DFT results

| Compound | Symmetry | System | Method | Remark | Result | measured |
|---|---|---|---|---|---|---|
| Sc2InAlO6 | R3 | Ti substituting for Al, 1 in 4 | LDA | - | net spin magnetisation per cell 0.926 μ_B; largest single-site spin moment (m_max) 0.446 μ_B | - |
| tetragonal KCdSb | P4/nmm | (1 0 0)-oriented surface, 7.2 Å thick film | RPBE | - | E_vac − E_CBM 2.74 eV | - |
| hexagonal TiO2 | P6_222 | - | SevenNet-l3i5+D3(BJ) (machine-learned potential) | - | atomic volume 19.9 Å³/atom | TiO2 (P42/mnm): volume = 10.39 Å³/atom (diffraction) |
| RuNiAl2 | P4/mmm | - | PBE | - | atomic volume 12.9 Å³/atom | - |
| CsCl-type IrAl | - | (1 1 0)-oriented surface, 14.8 Å thick film | PBEsol | - | mean nearest-neighbour (NN) spacing 2.539 angstrom; vertical distance between the film's topmost and bottommost nuclei 12.97 angstrom; minimum distance between any two atoms 2.478 angstrom | - |
| tetragonal Y2Ti2GeSi | P4mm | neutral Ti on the Y site (next to 1 Ge, 4 Si and 4 Ti), supercell of 24 atoms | rev-vdW-DF2 | - | density of states N(E) averaged over approximately EF ± 0.4 eV 1.001 states/eV per atom | - |
| Cd2HgSTe2 | Imm2 | (010) surface, 6.7 Å film | HSE06@PBE | - | IP 5.64 eV | - |
| rhombohedral YInAl2O6 | R32 | - | GW (G₀W₀@PBEsol) | - | calculated band-gap energy 3.96 eV | - |
| vacancy-ordered double perovskite Cs2PbCl6 | Fm-3m | (110) surface, 11.5 Å film | MACE-MPA-0 (machine-learned potential) | - | surface energy γ 0.06 J/m^2 | - |
| tetragonal Hf2Zr2Si4Se3S | I4mm | - | PBEsol | doubtful: it includes the strain energy of another functional's geometry | E_form -1.20 eV per atom | - |
| ZrSiS | Cmme | Se substituting for S, under +1.6% of biaxial strain in the (110) plane, 1 in 8 | PBEsol | - | unit-cell edge length a 4.968 angstrom; b-axis lattice constant 5.050 angstrom; c-axis lattice parameter 8.170 angstrom; ⟨dNN⟩ (dopant site, 5-fold coordination) 2.745 angstrom; change in cell volume per atom 0.443 % | - |
| antifluorite Li2Se | - | (1 1 1)-oriented surface, 6.9 Å thick film | SCAN | - | IP 4.87 eV | - |
| rhombohedral K4BePAs | R3m | - | PET-MAD-S 1.6 (machine-learned potential) | - | bulk modulus 19 GPa | - |
| SnGe5S3Se3 | - | sheet | HSE06 | doubtful: it includes the strain energy of another functional's geometry | mixing energy relative to isostructural Sn2SSe and Ge2SSe sheets -5.045 meV per atom | - |
| BiSbSeTe2 | - | Sn substituting for Sb in a sheet, 1 in 4 | PBEsol | - | unit-cell edge length a 4.210 angstrom; b-axis lattice constant 7.291 angstrom; separation of the outermost nuclei along the surface normal 7.148 angstrom; ⟨dNN⟩ (dopant site, 6-fold coordination) 2.965 angstrom; areal strain based on area per atom 0.242 % | - |
| trigonal InGa5As3Sb3 | P3m1 | S at the Sb position (site 2 of 3), 1 out of 9 | LDA | - | unit-cell edge length a 4.145 angstrom; c-axis lattice parameter 20.52 angstrom; ⟨dNN⟩ (dopant site, 4-fold coordination) 2.454 angstrom; change in cell volume per atom -1.234 % | - |